First-principles data

We ran r2SCAN on Tc₃HfB₂ in P6/mmm and found that its cell volume per atom is 12.9 Å³ per atom.
We ran HSE06 on nitrosyl bromide (NOBr) in Pnma and found that its theoretical bandgap is 2.70 eV.
When Li2FeN2 in Ibam is calculated with r2SCAN+rVV10, the magnetization M is 0.00 μB/atom.
When GeTe in P213 is calculated with HSEsol, the theoretical bandgap is 0.44 eV. Experimentally, GeTe (distorted rock salt, R3m) has a band gap of 0.6 eV.
When AlCo₂Lu₂Si₃ in Cm is calculated with LDA, the formation energy per atom is -0.81 eV per atom.
We ran r2SCAN+rVV10 on lead(IV) fluoride (PbF₄) in I4₁/a and found that its theoretical density is 7.38 g cm⁻³, its ΔE vs. competing phases is 7 meV/atom and its cohesive energy is 3.43 eV per atom. As measured, PbF4 (I4/mmm) has a density of 6.7 g/cm³ and a cohesive energy of 3.02 eV per atom (heats of formation).
We ran vdW-DF-cx on AgCaTeF in P4/nmm and found that its magnetization M is 0.00 μB/atom.
We ran PBE on Be₂C₃N₆H₃(NH₂) in P1 and found that its formation energy per atom is -0.30 eV per atom.
When 2H-silver gallate is calculated with HSE06, the formation energy per atom is -1.28 eV per atom.
When SnZr₄Lu₂Sb₂ in I4/mmm is calculated with r2SCAN, the magnetization M is 0.00 μB/atom.
When Co₂FeMn in Fm-3m is calculated with PBE, the magnetization M is 2.24 μB/atom.
When Gd2Mg2W3O14 in C2 is calculated with r2SCAN+U (remark: the magnetic order is undecided), the magnetization M is 0.67 μB/atom.